{"compound": "BaLi2Te2", "space_group": "I4/mmm, No. 139", "method": "HSE06", "calculated min. direct gap [eV]": 2.03}
{"compound": "La2Fe17", "space_group": "R-3m", "method": "r²SCAN", "magnetic moment [Bohr magnetons per atom]": 2.31}
{"compound": "Au2LiI3", "space_group": "C2/m, No. 12", "method": "r2SCAN+rVV10", "calculated E_gap [eV]": 2.26}
{"compound": "CrCoRb2O4", "space_group": "I-4, No. 82", "method": "PBE", "formation enthalpy [eV atom⁻¹]": -1.54}
{"compound": "Co2AsO6", "space_group": "C2/m, No. 12", "method": "r2SCAN+U", "magnetic moment [Bohr magnetons per atom]": 0.00}
{"compound": "RhPd4Zn5", "space_group": "P4/mmm", "method": "r²SCAN", "cell volume per atom [A^3/atom]": 13.8}
{"compound": "NiBe2Yb2Si2O10", "space_group": "P2_1/c, No. 14", "method": "r2SCAN+U", "formation enthalpy [eV atom⁻¹]": -3.07}
{"compound": "Co2Li3O5", "space_group": "P-1, No. 2", "method": "r2SCAN+U", "largest site-resolved magnetic moment [Bohr magnetons]": 0.83, "saturation magnetisation μ_0M_s [T]": 0.00, "ferromagnetic stabilization energy relative to the lowest competing magnetic order [meV per magnetic atom]": -6}
{"compound": "MoTaLiO6", "space_group": "P-42_1m, No. 113", "method": "r²SCAN", "cell volume per atom [A^3/atom]": 11.4}
{"compound": "RaF2", "space_group": "P4/nmm, No. 129", "method": "r2SCAN0", "calculated E_gap [eV]": 9.14}
{"compound": "Te2IBr", "space_group": "C2/m, No. 12", "method": "r2SCAN+D4", "cell volume per atom [A^3/atom]": 37.5}
{"compound": "HeCoF3", "space_group": "I4/mcm, No. 140", "system": "transition: Néel", "method": "PBE+U linear response", "linear-response Curie–Weiss temperature Θ_CW [K]": -612, "energy width of the spin-wave dispersion from a linear-response (LR) calculation [meV]": 98, "linear-response magnon speed [km s⁻¹]": 33.7}
{"compound": "CuMn2F6", "space_group": "P21/c", "method": "a study of an altermagnet's splitting in HSE06 (with r2SCAN's k-mesh correction)", "average altermagnetic splitting ⟨ΔE⟩ from HSE06 [eV]": 0.064}
{"compound": "MnNa3NH2", "space_group": "P4/nmm, No. 129", "method": "r2SCAN+rVV10", "largest site-resolved magnetic moment [Bohr magnetons]": 3.26, "saturation magnetisation μ_0M_s [T]": 0.00, "ferromagnetic stabilization energy relative to the lowest competing magnetic order [meV per magnetic atom]": -574}
{"compound": "TiNiAl", "space_group": "Cmcm", "method": "r²SCAN", "shear modulus G [GPa]": 97.1, "Young modulus [GPa]": 240}
{"compound": "RbNaNi2F6", "space_group": "P4/mmm", "method": "r2SCAN+rVV10", "formation enthalpy [eV atom⁻¹]": -2.60}
{"compound": "Ba2ThHfO6", "space_group": "I4/m", "method": "r²SCAN", "cell volume per atom [A^3/atom]": 16.4}
{"compound": "CaLiP", "space_group": "Pnma, No. 62", "method": "r²SCAN", "calculated E_gap [eV]": 1.66}
{"compound": "BiYBa2O6", "space_group": "R-3, No. 148", "method": "r²SCAN", "formation enthalpy [eV atom⁻¹]": -2.67}
{"compound": "PtRh5Ni3", "space_group": "Imm2, No. 44", "method": "PBEsol", "magnetic moment [Bohr magnetons per atom]": 0.00}
{"compound": "FeW2B2", "space_group": "P4/mbm, No. 127", "method": "r²SCAN", "density ρ [g/cm³]": 14.06, "formation energy ΔE_cp relative to the most competing phases [meV per atom]": -26, "cohesive energy E_c [eV atom⁻¹]": 6.97, "density of states at the Fermi level [per eV per atom]": 0.35}
{"compound": "Ir6ScLuB4", "space_group": "P6/mmm, No. 191", "method": "r²SCAN", "magnetic moment [Bohr magnetons per atom]": 0.00}
{"compound": "FeO2H", "space_group": "Cm, No. 8", "method": "r2SCAN+U", "largest site-resolved magnetic moment [Bohr magnetons]": 3.93, "saturation magnetisation μ_0M_s [T]": 0.00, "ferromagnetic stabilization energy relative to the lowest competing magnetic order [meV per magnetic atom]": -159, "experiment": "FeO2H (α (goethite), Pnma): ordered moment = 4 μB (for Fe); FeO2H (goethite, Pnma): saturation magnetisation = 0.0025 T (weak moment from uncompensated spins at vacancies)"}
{"compound": "SiB4CO6", "space_group": "F-43m, No. 216", "method": "r²SCAN", "magnetic moment [Bohr magnetons per atom]": 0.00}
{"compound": "MnNiO2", "space_group": "R-3m, No. 166", "method": "PBE", "cell volume per atom [A^3/atom]": 9.9}
{"compound": "PtMg2Si", "space_group": "P6_3/mmc, No. 194", "method": "r²SCAN", "cell volume per atom [A^3/atom]": 16.8, "experiment": "volume = 16.73 Å³/atom (diffraction)"}
{"compound": "ZnMgBaN2", "space_group": "P-3m1, No. 164", "method": "r²SCAN", "cell volume per atom [A^3/atom]": 15.1}
{"compound": "NiMnF6", "space_group": "R-3", "method": "PBE", "largest site-resolved magnetic moment [Bohr magnetons]": 2.40, "saturation magnetisation μ_0M_s [T]": 0.00, "ferromagnetic stabilization energy relative to the lowest competing magnetic order [meV per magnetic atom]": -2, "experiment": "saturation moment per atom = 0.569 μB (LiSbF6 type, 4.2 K, magnetization vs 1/H)"}
{"compound": "CoNiKF6", "space_group": "P4_2/mmc, No. 131", "method": "r2SCAN+U", "magnetic moment [Bohr magnetons per atom]": 0.00}
{"compound": "pyrite-type CdS2", "space_group": "Pa-3", "method": "HSE06 with spin-orbit coupling", "calculated E_gap [eV]": 2.21}
{"compound": "spinel Cr2MgS4", "method": "PBE", "density ρ [g/cm³]": 3.21, "formation energy ΔE_cp relative to the most competing phases [meV per atom]": 3, "cohesive energy E_c [eV atom⁻¹]": 4.07}
{"compound": "Tl2S", "space_group": "P-3m1, No. 164", "method": "vdW-DF-cx", "cell volume per atom [A^3/atom]": 29.6, "experiment": "volume = 28.71 Å³/atom (diffraction)"}